compound & space group & system & theory & result & experimental value \\
\hline
Pd2Ni4ZnCd5 & I4/mmm & - & r2SCAN-L & density of states within about 0.4 eV of the Fermi level 0.433 states/eV per atom & - \\
SnSi3Ge4 & P3m1 & - & DFT-PBEsol & density of states within about 0.2 eV of the Fermi level 0.114 states/eV per atom & - \\
B1 CdS & - & +2% biaxial strain in the (001) plane & AM05 & energy relative to the unstrained cell 7.455 meV/atom; mean in-plane stress, positive in tension 2.826 GPa & - \\
ZrTe2S6 & C2/m & -1% biaxial strain in the (001) plane & TM & computed band gap 0.95 eV & - \\
Zr3HfN4 & Pmm2 & - & SevenNet-0 (machine-learned potential) & bulk modulus 251 GPa & - \\
MgZrPdAg & F-43m & - & DFT-r2SCAN & electron-phonon coupling constant λ 0.691; electrons' mean free path at 300 K 3.015 nm & - \\
Bi$_{2}$Sc$_{3}$Se & Immm & - & DFT-HSE06 & lowest optical phonon at the zone centre (negative if imaginary) 49.89 cm⁻¹ & - \\
Al$_{2}$RuNb & P4/mmm & - & rev-vdW-DF2 & volume 15.2 Å³/atom & - \\
Sn$_{2}$TiWS$_{8}$ & C2/m & - & AM05 & density of states within about 0.4 eV of the Fermi level 0.429 states/eV per atom & - \\
SrH$_{2}$CdO$_{2}$Cl$_{2}$ & P3m1 & - & DFT-r2SCAN & mean electron mass 0.46 m_e & - \\
AgIn2 & P63/mmc & - & optB88-vdW & density of states within about 0.2 eV of the Fermi level 0.369 states/eV per atom & - \\
Ba$_{4}$OSe$_{3}$ & R$\bar{3}$m & - & DFT-PBEsol & elastic Debye temperature 184.4 K & - \\
InBi & P4/mmm & - & r2SCAN-L & density of states within about 0.2 eV of the Fermi level 0.580 states/eV per atom; mean Fermi velocity 8.917 10⁵ m/s & - \\
ordered Zr$_{0.5}$Ti$_{0.5}$Cu$_{2}$In & P4/mmm & - & DFT-HSE06 & lowest optical phonon at the zone centre (negative if imaginary) 64.91 cm⁻¹ & - \\
β-SrCN$_{2}$ & - & - & DFT-PBEsol & lattice constant a 3.946 Å; lattice constant c 15.07 Å; density 3.130 g/cm³; mean distance to the nearest neighbour 1.580 Å; shortest distance from N to its first shell of neighbours 1.237 Å; longest distance from N to its first shell of neighbours 1.237 Å & a = 3.973, c = 15.028 Å (293 K, diffraction) \\
CuAuSrSi$_{2}$ & I$\bar{4}$m2 & +1.6% uniaxial strain along [001] & MS2 & density of states within about 0.2 eV of the Fermi level 0.301 states/eV per atom & - \\